* HfSeTe (Pm): rVV10 theoretical band gap 0.0 eV
* Mn2Fe5Co (P3m1): HSE06 theoretical band gap 0.0 eV
* GeSi8C (Cm): HSE06 theoretical band gap 0.0 eV
* MgZn2O3(100) surface (Pmn2_1), d_slab = 9.7 Å: r2SCAN theoretical band gap 2.1 eV [measured: MgZn2O3 (alloy, P63mc): band gap 3.99 eV (film, optical transmission)]
* LaTl5Te4 (C2/m): HSE06 theoretical band gap 1.4 eV
* Hf3VS4Se4 (Pm), sheet, 1 layer: HSE06+D3(BJ) (remark: doubtful) theoretical band gap 0.2 eV
* RaMnSbF(100) surface (P4/nmm), d_slab = 9.0 Å: SOGGA (remark: not the ground state) theoretical band gap 0.0 eV
* Cr2TeO6(001) surface (P4_2/mnm), d_slab = 18.3 Å: HSE06 (remark: doubtful: the cell's symmetry or starting geometry may have kept it from a lower structure) theoretical band gap 2.7 eV
* bismuth orthoborate (BiBO3) (P2_1/c), (001)-oriented surface, d_slab = 7.9 Å: sX-LDA theoretical band gap 4.4 eV
* Cd2SSe (Pmmn), (100) surface, 7.8 Å film: HSE06 theoretical band gap 1.0 eV
* Ca5Ir3O12 (P-62m): HSE06 theoretical band gap 0.0 eV
* Bi3Te4 (R-3m), 2D form, 1-layer: HSE06+D3(BJ) theoretical band gap 0.0 eV
* Nb5Te4 (I4/m): PBEsol+DMFT theoretical band gap 0.0 eV
* MnCo2Ga8 (Cmmm), (110) surface, 19.2 Å film: PBEsol theoretical band gap 0.0 eV
* ordered Hf0.25Zr0.75O2 (I-42m): HSE06 theoretical band gap 5.9 eV
* Ti3GaAl2 (C2/m), (100) surface, 4.2 Å film: PBEsol theoretical band gap 0.0 eV
* TaPtSe2Te2 (Pm): rev-vdW-DF2 theoretical band gap 0.0 eV
* Ir2CuAl4(10-11) surface (R-3m), d_slab = 10.8 Å: HISS+SOC theoretical band gap 0.0 eV
* La9Ga4 (I4/m), (110) surface, 8.6 Å film: HSE06 theoretical band gap 0.0 eV
* CaPtAl(100) surface (Pnma), d_slab = 10.6 Å: HSE06 theoretical band gap 0.0 eV
* Y2Sb (P4/nmm), (100) surface, 6.6 Å film: PBEsol theoretical band gap 0.0 eV
* B2PAs(110) surface (I-42d), d_slab = 6.6 Å: HSE06 theoretical band gap 1.3 eV
* Sc2NiAl (P4/mmm): HSEsol theoretical band gap 0.0 eV
* Hf2Sn2PtSe10 (Cm), sheet, 1 layer: rVV10 theoretical band gap 0.7 eV
* ordered Rb2Al2.5In0.5 (Imm2): HSE06 theoretical band gap 0.4 eV
* Ga6PSb2As3 (P1): HLE17 theoretical band gap 0.2 eV
* MoSn5 (I4/mcm), (100) surface, 3.6 Å film: HSEsol theoretical band gap 0.0 eV
* MgSnGe2O6(001) surface (C2/c), d_slab = 5.4 Å: r²SCAN+rVV10 theoretical band gap 3.7 eV
* Cs2SiH6(110) surface (Fm-3m), d_slab = 5.9 Å: HSE06 theoretical band gap 3.3 eV
* IrB, (11-20) film, about 14 Å thick, with Ru for the outermost Ir: HISS theoretical band gap 0.0 eV
* Zr4Cu3(101) surface (I4/mmm), d_slab = 12.7 Å: vdW-DF3-opt1 theoretical band gap 0.0 eV
* Cu2CoIrS4 (Pm): HSE06 theoretical band gap 1.4 eV